## PtTeBr2 in #11, on the lattice of PtTeCl2
evGW@r2SCAN results
computed smallest direct gap: 2.228 eV

## ordered Hf0.6Zr0.4S1.2Se0.8 in #156, at 2 GPa
r2SCAN+D3(BJ) results
remark: without LO-TO splitting
highest optical phonon frequency at Γ: 353 cm⁻¹

## Li6Br2ICl3 in #1
DFT-r2SCAN results
static dielectric constant: 4.8

## MgHgZn2Se4 in P-4m2, -1.5% biaxial strain in the (001) plane
DFT-HSE06 results
computed band gap Eg: 1.65 eV

## Mg2CdZnSe4 in P-4m2
DFT-r2SCAN results
computed band gap Eg: 2.20 eV

## TiNiCuAl in #216, at 4 GPa
rMS-RPBEl results
average volume per atom: 12.8 Å^3/atom

## 4H-SiC, +3% biaxial strain in the (10-10) plane
DFT-r2SCAN results
total energy per atom referenced to zero strain: 31.51 meV atom⁻¹
⟨σ∥⟩ (tension positive): 15.56 GPa

## Sr2Ag3In in #8
DFT (LDA) results
density of electronic states g(E) within roughly 0.4 eV on either side of the Fermi level: 0.554 states/eV per atom

## Sr2IrGa in #160
SevenNet-l3i5 (machine-learned potential) results
average volume per atom: 34.6 Å^3/atom

## ordered CdPbS1.5Se0.5 in #25
PET-MAD-S 1.6 (machine-learned potential) results
lowest zone-center optical phonon frequency (negative if imaginary): -41.47 cm⁻¹

## InGaSe2I2 in Cm, -0.75% biaxial strain in the (010) plane
r2SCAN+D3(BJ) results
total energy per atom referenced to zero strain: 0.347 meV atom⁻¹
⟨σ∥⟩ (tension positive): -0.230 GPa

## Mg2SiO4 in #36, at 10 GPa
DFT-HSE06 results
computed smallest direct gap: 7.335 eV
experimental value: Mg2SiO4 (Pnma) at ambient pressure: optical gap 8.4 eV (optical absorption and reflectivity)

## ordered In0.2Ga0.8As0.4Sb0.6 in #160, -1.5% uniaxial strain along [0001]
DFT-HSE06 results
total energy per atom referenced to zero strain: 2.109 meV atom⁻¹
axial stress under uniaxial loading (tensile positive): -1.636 GPa

## Ga7AlN5As3 in #156, -3% biaxial strain in the (0001) plane
SevenNet-0 (machine-learned potential) results
average volume per atom: 15.3 Å^3/atom

## ordered Hg0.5Zn0.5SnSb2 in #82, +4.5% shear strain between [110] and [001]
DFT-r2SCAN results
average distance from each atom to its closest neighbor: 2.714 angstrom
shortest Hg nearest-neighbour distance: 2.790 angstrom
first-shell Hg bond distance (max.): 2.812 angstrom

## ordered Ta0.5Nb2.5Mo2Rh in #139
PET-MAD-S 1.6 (machine-learned potential) results
polycrystalline transverse sound velocity: 2.716 km s⁻¹
θD^el: 355.5 K

## ordered Zr0.5Ti0.5Sb in #166
PET-OMat-S (machine-learned potential) results
E_form: -0.42 eV/atom

## Al4BNP4 in #160
PBEsol+D3(BJ) results
remark: doubtful: it includes the strain energy of another functional's geometry
E_form: -0.40 eV/atom

## VWPt2 in #65
DFT (LDA) results
average volume per atom: 14.2 Å^3/atom

## Lu2ScSn3O6 in #12
DFT-HSE06 results
average volume per atom: 16.0 Å^3/atom

## MoIr5 in #65, at 12 GPa
DFT-PBEsol results
density of electronic states g(E) within roughly 0.2 eV on either side of the Fermi level: 0.704 states/eV per atom

## KLaSn2O6 in #12
DFT-r2SCAN results
average of the 5 shortest interatomic distances from the Sn site: 2.036 angstrom

## LiGaSe2 in #122
WC results
average volume per atom: 23.3 Å^3/atom
experimental value: LiGaSe2 (Pna21): volume 22.98 Å³/atom (diffraction)

## ordered Cd0.5Hg0.5Te in #115, 1 + 1 superlattice
r2SCAN+D3(BJ)+SOC results
remark: doubtful: the gap is so narrow that the bands may be crossed or inverted
computed band gap Eg: 0.10 eV